DFT results

compound	symmetry	system	method	remark	result	experimental value
CsH2N	#1	neutral vacancy on the Cs sublattice, 52-site supercell	DSH	-	computed largest energy gap near the Fermi level 2.479 eV; computed E_gap (HOMO-LUMO) 2.044 eV; net spin magnetization integrated over the cell 1 μ_B	-
InCuPdTi	#216	neutral Ti-on-Cu antisite defect, 32-atom cell, μi = μi(pure element)	r2SCAN meta-GGA	-	ΔEf 0.24 eV	-
ordered Cd0.6Zn0.4S	#8	-	GGA-PBEsol	-	effective mass of electrons 0.13 m0	-
In3Al2Cu3Ni2	#8	-	HSE06 hybrid DFT	-	DOS near EF (about ±0.4 eV) 0.243 states/eV per atom	-
Sc3SnO	P4/mbm	-	GGA-PBEsol	-	formation energy -1.63 eV per atom	-
Pd3In7	Im-3m	Ta substituting for In (7-fold site), 1 in 28	HSE06 hybrid DFT	-	ΔE_sub 2.42 eV	-
Ga2CoIr	#225	-	PBEsol+DMFT	-	max. long-lived d moment (PM state) 0.368 μ_B; largest equal-time local magnetic moment of any d shell 1.419 μ_B	-
Ga3InP3Sb(11-20) slab	#156	thickness t = 8.1 Å	mBEEF	-	electron affinity 3.88 eV	-
SnCs2Cl3Br(100) slab	#107	thickness t = 5.5 Å	PBEsol+D3	-	electron affinity 1.92 eV	-
Mg2B	#12	-	GGA-PBEsol	-	DOS near EF (about ±0.4 eV) 0.311 states/eV per atom	-
HfTe5	#63	W-for-Hf substitution, 1 in every 6 substituted	MACE-MPA-0 (machine-learned potential)	doubtful: it includes the strain energy of another functional's geometry	ΔE_sub 3.15 eV	-
Fe5WSi4	-	(110) film, about 8 Å thick (on the ordered crystal's own axes), with Cr for the outermost Fe	BEEF-vdW	-	DOS near EF (about ±0.2 eV) 0.814 states/eV per atom; spin polarization around the Fermi energy -3.41 %; maximum local spin moment 2.014 μ_B	-
MnNaRb2O4	#11	Re-for-Mn substitution, 1 in every 4 substituted	SCAN+rVV10	-	net spin magnetization integrated over the cell 6 μ_B; maximum local spin moment 1.635 μ_B	-
MgC2	P42/mnm	-	HSE06 hybrid DFT	-	a 3.926 Å; unit-cell parameter c 4.943 Å; density 2.107 g/cc; average nearest-neighbor distance 1.547 Å; mean nearest-neighbour (NN) distance of magnesium for a coordination number of 2 2.154 Å	a = 3.934, c = 5.021 Å (powder, diffraction), density = 2.073 g/cm³ (X-ray)
HfSi2C3	#156	B-for-Si substitution (site 3 of 4), 1 in every 16 substituted	HSE06 hybrid DFT	-	computed largest energy gap near the Fermi level 1.258 eV; computed E_gap (HOMO-LUMO) 0.000 eV	-
AgY4La	#123	Cd-for-Ag substitution, 1 in every 4 substituted	r2SCAN meta-GGA	-	DOS near EF (about ±0.4 eV) 1.401 states/eV per atom	-
IrVNbTi	-	thin (110)-oriented layer, ~13 Å thick, outermost Ir replaced by Co	GGA-PBEsol	-	average nearest-neighbor distance 2.548 Å; thickness between the outermost atoms 11.00 Å; distance from a substituent to the closest unsubstituted atom of the slab 2.386 Å	-
Ni3Pd3CoMn	#99	vanadium-for-Mn substitution, 1 in every 4 substituted	r2SCAN meta-GGA	doubtful	ΔE_sub 0.38 eV	-
Ta4NbWP6	Imm2	neutral P vacancy (next to 2 Nb, 3 Ta and 1 W), 36-atom cell, from the pure elements	PET-OMat-S (machine-learned potential)	-	ΔEf 3.97 eV	-
CuNi2(001) slab	#141	thickness t = 20.9 Å	GGA-PBEsol	-	DOS near EF (about ±0.2 eV) 1.265 states/eV per atom; spin polarization around the Fermi energy -65.61 %; maximum local spin moment 0.608 μ_B	-
orthorhombic CrYO3(001) slab	-	thickness t = 10.4 Å	r2SCAN meta-GGA	not the ground state	electron affinity 3.22 eV	-
AlCu3La2	#194	-	vdW-DF2	-	computed VBM–CBM gap 0.00 eV	-
GaIn6ScN8	#12	neutral Sc-on-In antisite defect (site 3 of 3), 32-site supercell	HSE06 hybrid DFT	-	computed largest energy gap near the Fermi level 1.455 eV; computed E_gap (HOMO-LUMO) 1.455 eV	-
Sc5As4Se	I4/m	(110) surface, 6.0 Å film	BEEF-vdW	-	electron work function 4.03 eV	-